Calculated properties

[mBEEF] Y₂Ga₆As₇N (space group Amm2) (remark: doubtful: it includes the strain energy of another functional's geometry): energy of formation = -0.44 eV/atom
[DFT-HSE06] vacancy-ordered double perovskite Cs2TeCl6 (space group Fm-3m): volume = 34.3 Å³/atom; vs measured: volume = 31.65 Å³/atom (diffraction)
[SevenNet-l3i5 (machine-learned potential)] CsRbKCdF5 (space group Imm2): volume = 21.4 Å³/atom
[DFT-PBEsol] CoPd2Ni5 (space group Immm): net moment = 0.69 μB/atom
[DFT-PBEsol] BaYCo₄P₄ (101) surface (space group P4/mmm), t_film = 7.0 Å: work function = 4.40 eV
[PET-OMat-S (machine-learned potential)] Sc₃PtGa₅ (10-10) surface (space group P-62m), t_film = 5.7 Å: surface energy = 1.31 J/m2
[MACE-MPA-0 (machine-learned potential)] ZrCo₂As₂ (100) surface (space group P4/nmm), t_film = 4.0 Å: surface energy = 0.99 J/m2
[N12] BaCuBiSe3 (space group P21/m), (010) surface, 8.3 Å film: electron affinity = 2.89 eV
[DFT-r2SCAN] NiNbGe2 (space group P4/nmm), neutral Ge vacancy (4-fold site), 32-atom cell, from the pure elements (remark: doubtful): defect formation energy = 2.87 eV
[HSE12] Ag₅InSn (space group P4/mmm), neutral tin monovacancy, cell size N_atoms = 28 (remark: doubtful): density of states within about 0.4 eV of the Fermi level = 0.304 states/eV per atom
[DFT-r2SCAN] AgZn₃InS₅ (space group P1), bismuth replacing sulfur (site 2 of 10), site fraction 1/20: net spin moment of the cell = 1 μB, largest spin moment on one atom = 0.247 μB
[Stillinger-Weber (force field)] Zn₃SSe₂ (space group I-4m2): volume = 21.9 Å³/atom